{"formula": "Ba2MgO3", "sg": "P-3m1", "xc": "GGA-PBEsol", "V/N [Å3/atom]": 16.8}
{"formula": "zinc-blende InSb", "sg": "#216", "xc": "GGA-PBEsol", "V/N [Å3/atom]": 34.7, "experiment": "volume = 33.98 Å³/atom (diffraction)"}
{"formula": "KNa₂PO₄", "sg": "#121", "xc": "LAK", "V/N [Å3/atom]": 13.6}
{"formula": "PbAg₂Se₂", "sg": "#164", "xc": "LDA", "V/N [Å3/atom]": 22.8}